## Gd3Al4SiO11N in F222
r²SCAN results
mean atomic volume: 11.0 Å³/atom

## Sn2Ta2O7 in P4_12_12
r²SCAN results
mean atomic volume: 13.9 Å³/atom
observed: Sn2Ta2O7 (Fd-3m): volume 13.08 Å³/atom (diffraction)

## ZnBe2SeS2 in Cmc2_1
HSE06 results
mean atomic volume: 16.9 Å³/atom

## Pd3GeSi2 in P21/c
r²SCAN results
mean atomic volume: 15.2 Å³/atom

## Ruddlesden-Popper distrontium titanate
r2SCANh results
mean atomic volume: 13.5 Å³/atom
observed: volume 13.58 Å³/atom (diffraction)

## Bi6Sc5IrTe6O36 in P321
r²SCAN results
mean atomic volume: 13.4 Å³/atom

## Cu2CdSn3S8 in P4_332, ISPIN = 1
r2SCAN+rVV10 results
mean atomic volume: 20.5 Å³/atom

## SbTe3 in P-3m1
r2SCAN+rVV10 results
mean atomic volume: 32.0 Å³/atom

## InAlO3 in Pnma
LDA results
mean atomic volume: 9.5 Å³/atom

## RbY21Co14Si14Cl14 in P-3
r2SCAN+rVV10 results
mean atomic volume: 23.2 Å³/atom

## Li9Ti20N30 in C2
r²SCAN results
mean atomic volume: 9.5 Å³/atom

## TiGe4Te5 in Cm
r2SCAN+D4 results
mean atomic volume: 27.4 Å³/atom